Computed values

* Ga3P2Sb in Cm: HSE06 hybrid DFT calculated min. direct gap 0.649 eV; vs measured: Ga3P2Sb (alloy, F-43m): band gap = 1.65 eV (film)
* AgLaO in P4/nmm: r2SCAN meta-GGA (remark: without LO-TO splitting) highest Γ-point phonon frequency 439 cm^-1
* Rh2LaB2P in I4/mmm: r2SCAN meta-GGA volume 15.1 Å^3/atom
* In2ZnGeN4 in I-42m: DFT (PBEsol) calculated min. direct gap 0.410 eV
* Li6NI3 in P-3m1: HSE06 hybrid DFT calculated min. direct gap 3.146 eV
* 2H-VSe2 in P63/mmc: r²SCAN+rVV10 (remark: without LO-TO splitting) highest Γ-point phonon frequency 357 cm^-1
* Pd3Ti2ZrSi3 in P3m1: SCAN+rVV10 heat of formation -0.81 eV/atom
* Ca2Mg3La in P4/mmm: DFT-LDA volume 29.9 Å^3/atom
* TiMo2Pt2Al3 in P4mm: MACE-MPA-0 (machine-learned potential) heat of formation -0.55 eV/atom
* InGaBi2S2 in Cm: DFT-LDA alloy formation enthalpy from the C2/m parent compounds InBiS and GaBiS 4.593 meV atom⁻¹
* SnGe3Si6 in R3m, under biaxial strain of +1.2% in the (0001) plane: GFN1-xTB (tight binding) strain-induced change in total energy 2.865 meV atom⁻¹, average in-plane stress (tensile positive) 1.641 GPa
* LuCuNO in P4/mmm: r²SCAN+rVV10 N(E) within ~0.2 eV of EF 0.471 states/eV per atom, avg. Fermi velocity vF 3.681 10⁵ m/s
* Ge3Si2C3 in Fmm2: TM (remark: doubtful: the cell isn't fully relaxed) volume 13.2 Å^3/atom
* ScS in P6_3/mmc: DFT-LDA (remark: without LO-TO splitting) highest Γ-point phonon frequency 326 cm^-1
* SrZnC2O6 in R-3: SevenNet-l3i5+D3(BJ) (machine-learned potential) VRH shear modulus G 29.62 GPa, VRH Young's modulus 79.80 GPa, elastic tensor component C11 164.1 GPa, elastic tensor component C12 84.91 GPa, elastic tensor component C13 60.33 GPa, elastic tensor component C33 92.44 GPa
* Pt3Mo in Pm-3m: DFT (PBEsol) net magnetization 0.40 μB per atom